First-principles data

With PBE, we obtain for ZrSnO4 (#164) (-0.75% biaxial strain in the (0001) plane) a theoretical band gap of 2.36 eV. Calculations on Ga4AlAsPSb3 (#1) (P1 order with 60% unlike pairs) with PET-MAD-S 1.6+D3(BJ) (machine-learned potential) yield a volume of 25.4 Å³/atom. With rSCAN, we obtain for TiMo (#65) (+1.2% shear strain between [100] and [010]) a theoretical band gap of 0.00 eV. With SevenNet-l3i5 (machine-learned potential), we obtain for Al6PAs3Sb2 (#156) (+0.8% biaxial strain in the (10-10) plane) a volume of 25.4 Å³/atom. With PBE, we obtain for BaNi2In9 (#191) a magnetic moment of 0.00 μB/atom. With r2SCAN, we obtain for Li4MnVO6 (#15) a largest spin moment on one atom of 2.920 μB. With PBEsol, we obtain for GaIn2AsSb2 (Imm2) a formation energy of -0.10 eV/atom. Calculations on Ga3Sn (#8) with MACE-MPA-0 (machine-learned potential) yield a bulk modulus of 42 GPa. With PET-OMat-S (machine-learned potential), we obtain for GeSi2 (#156) (-3% uniaxial strain along [0001]) (remark: without LO-TO splitting) a highest zone-center phonon of 492 cm-1. With PBE+D3(BJ), we obtain for AlB7P8 (#44) an electron effective mass of 0.36 m_e. Calculations on SiBr4 (P21/c) (+0.75% uniaxial strain along [001]) with r²SCAN+rVV10 yield an electron effective mass of 0.68 m_e. Calculations on In3PAs2 (#119) with optB88-vdW yield a volume of 28.4 Å³/atom. Calculations on Co2Cu (#164) (-1.5% biaxial strain in the (0001) plane) with PBEsol yield a magnetic moment of 1.04 μB/atom. With PET-OMat-S (machine-learned potential), we obtain for MnFeNi2 (#47) (remark: not the ground state; doubtful: it relaxed to a cell whose proportions differ from the given one's by over 8%) a shear modulus (Hill average) of 61.02 GPa and a Young's modulus (Hill average) of 158.4 GPa. Calculations on Cu2ScGaO4 (P-3m1) with SevenNet-l3i5+D3(BJ) (machine-learned potential) yield a volume of 11.9 Å³/atom. Calculations on scandium tantalate (ScTaO4) (#30) (-0.8% uniaxial strain along [001]) with r2SCAN yield a volume of 11.6 Å³/atom. Calculations on 4H-germanium carbide (+2% biaxial strain in the (0001) plane, other dimensions held) with r2SCAN (remark: without LO-TO splitting) yield a highest zone-center phonon of 763 cm-1. Calculations on LiMg (#123) with WC yield a volume of 20.1 Å³/atom. Calculations on Ti4NbN5 (C2/m) with PET-OMAD-S (machine-learned potential) (remark: without LO-TO splitting) yield a highest zone-center phonon of 604 cm-1. With PBEsol, we obtain for Ti2NbVO8 (#47) a magnetic moment of 0.13 μB/atom. Calculations on K2HgZnAs2 (#187) with PBE+D3 yield a theoretical band gap of 0.00 eV. With r2SCAN, we obtain for MnP-type iridium monosilicide (remark: doubtful: it includes the strain energy of another functional's geometry) a formation energy of -0.73 eV/atom. As measured, it has a formation enthalpy of -129 kJ/mol. With r2SCAN, we obtain for GeSi2O6 (#5) a shortest distance from Si to its first shell of neighbours of 1.614 Å and a longest distance from Si to its first shell of neighbours of 1.624 Å. With rSCAN, we obtain for LiAgGa2S4 (I-42m) a theoretical band gap of 1.93 eV. Calculations on SrCaSn2O6 (#123) with SevenNet-l3i5 (machine-learned potential) yield a shear modulus (Hill average) of 82.86 GPa, a Young's modulus (Hill average) of 209.2 GPa, an elastic constant C11 of 285.1 GPa, an elastic constant C12 of 79.03 GPa, an elastic constant C13 of 76.41 GPa and an elastic constant C33 of 286.2 GPa. With PBE+D4, we obtain for ordered GaTe0.25Se0.75 (#156) a theoretical smallest direct gap of 0.434 eV. Calculations on CsBaSb4 (#6) (-1% biaxial strain in the (100) plane) with PBE yield a longest distance from Ba to its first shell of neighbours of 4.273 Å and a strain normal to the (100) plane of 0.807 %. With PBE0, we obtain for wurtzite CdS (P63mc) a theoretical smallest direct gap of 2.616 eV. Experimentally, it has a band gap of 2.4 eV (greenockite). Calculations on Cd6SSe4Te (P3m1) with HSE06 yield a theoretical band gap of 0.84 eV. Calculations on Fe2MnNi (#166) with SevenNet-0 (machine-learned potential) yield a bulk modulus of 173 GPa. Calculations on a 2D form of WSeTe with LDA yield a lowest optical phonon at the zone centre (negative if imaginary) of 137.0 cm⁻¹. Calculations on PdNiSi (#216) with r2SCAN yield a density of states within about 0.2 eV of the Fermi level of 0.562 states/eV per atom and a mean Fermi velocity of 7.211 10⁵ m/s.